First-principles data

tetragonal V3Au2(110) in I4/mmm, 6.5 Å thick film by HISS (remark: doubtful: it includes the strain energy of another functional's geometry) => specific surface energy 1.85 J/m2
CdGeO3 perovskite in Pnma, Ga dopant on a Ge site (Ga(Ge)), site fraction 1/8 by DD-r2SCANH (remark: doubtful: the moment doesn't fit the electron count, so bands are partly filled on this k-mesh) => theoretical widest DOS gap near the Fermi level E_F 3.267 eV, theoretical gap between the highest occupied and lowest unoccupied levels 0.000 eV, total spin moment m_s of the cell 0.750 μB, largest local magnetic moment (spin contribution) 0.095 μB
TlNiGaF6 in P312, (11-20) surface, 10.4 Å film by r²SCAN => largest local magnetic moment (spin contribution) 1.756 μB
MgIr2Zn6, (11-20) surface slab, ~7 Å slab cut parallel to {10-10} of the hexagonal parent structure, with In occupying the outermost Zn sites by HSE => electronic DOS in a window of about ±0.2 eV centered on the Fermi energy 0.310 states/eV per atom
Cs2AgNbS4 in Fddd, (010) surface, 7.0 Å film by PET-MAD-S 1.6+D3(BJ) (machine-learned potential) => specific surface energy 0.30 J/m2
Ta2GaC MAX phase, Si dopant on a C site (Si(C)), site fraction 1/8 by r²SCAN => electronic DOS in a window of about ±0.4 eV centered on the Fermi energy 0.380 states/eV per atom
orthorhombic Au8In2SnPbSb4 in Cmmm by WC (remark: doubtful: it includes the strain energy of another functional's geometry) => Au4InSnSb2–Au4InPbSb2 mixing energy (I4/mmm endmembers as reference) -2.467 meV atom⁻¹
trigonal MgCd2SSe2(11-20) in P3m1, 9.7 Å thick film by HISS+SOC => electron affinity 4.49 eV
tetragonal ordered In0.6Ga0.4As0.6Sb0.4 in I-4m2, neutral In monovacancy (V(In)) (next to 4 As), pure-element reservoirs, 30-atom supercell by GGA-PBEsol => formation enthalpy 2.90 eV
Na4MgGe2Se6 in C2, K substituting for Na (site 4 of 4), 1 in 8 by evGW0@r2SCAN => theoretical widest DOS gap near the Fermi level E_F 3.592 eV, theoretical gap between the highest occupied and lowest unoccupied levels 3.592 eV [measured: undoped Na4MgGe2Se6 (C2): band gap 2.53 eV (UV-vis-NIR diffuse reflectance)]
monoclinic Ba2Nb2O7(110) in C2/m, 18.6 Å thick film by HISS+SOC => E_vac − E_VBM 7.79 eV
tetragonal ScV4Ru5(101) in P4/mmm, 11.8 Å thick film by HSE => workfunction 3.88 eV